tetragonal BiGeMo [I4/mmm] was studied in r²SCAN+rVV10, where its mean atomic volume equals 22.7 Å3/atom.
cubic pyrochlore cadmium pyroniobate was studied in r²SCAN, where its mean atomic volume equals 12.8 Å3/atom. When it is measured, the volume is 12.67 Å³/atom (diffraction).
Within r²SCAN+rVV10, monoclinic Br<sub>2</sub>Fe<sub>2</sub>S [P2<sub>1</sub>/m] is found to have a mean atomic volume of 22.8 Å3/atom.
monoclinic strontium titanium oxide (SrTiO) [C2/m] was studied in r²SCAN, where its mean atomic volume equals 17.3 Å3/atom.
Na2SnTeO6 [P21/c] was studied in r²SCAN, where its mean atomic volume equals 11.4 Å3/atom. When it is measured, the volume is 11.35 Å³/atom (diffraction).
Within r²SCAN+U, monoclinic Cr<sub>4</sub>Cu<sub>8</sub>Ge<sub>3</sub>O<sub>16</sub> [P2/m] is found to have a mean atomic volume of 11.0 Å3/atom.
monoclinic C<sub>3</sub>GaN<sub>5</sub> [P2/m] was studied in r²SCAN+rVV10, where its mean atomic volume equals 13.6 Å3/atom.
MnScN2 [C2/m] was studied in r²SCAN, where its mean atomic volume equals 10.6 Å3/atom.
MoFeO3 [P-31c] was studied in r²SCAN+U, where its mean atomic volume equals 11.1 Å3/atom.
triclinic MgO<sub>5</sub>PSb [P-1] was studied in r²SCAN+U+rVV10, where its mean atomic volume equals 11.9 Å3/atom.
Within r²SCAN, rhombohedral cadmium tin sulfide (Cd<sub>2</sub>Sn<sub>3</sub>S<sub>4</sub>) [R-3m] is found to have a mean atomic volume of 25.7 Å3/atom.
Within r²SCAN, FeSi3 [Pmmm] is found to have a mean atomic volume of 13.3 Å3/atom.
Within r²SCAN, monoclinic iron niobium oxide (Fe<sub>2</sub>Nb<sub>4</sub>O<sub>13</sub>) [C2/m] is found to have a mean atomic volume of 13.2 Å3/atom.
FeTi(BO3)2 [P2/c] was studied in r²SCAN+U, where its mean atomic volume equals 9.3 Å3/atom.
Within r²SCAN, OsNbO4 [Pca21] is found to have a mean atomic volume of 11.1 Å3/atom.
Within r²SCAN+rVV10, rhombohedral cadmium bromide (Cd<sub>33</sub>Br<sub>64</sub>) [R-3] is found to have a mean atomic volume of 26.9 Å3/atom.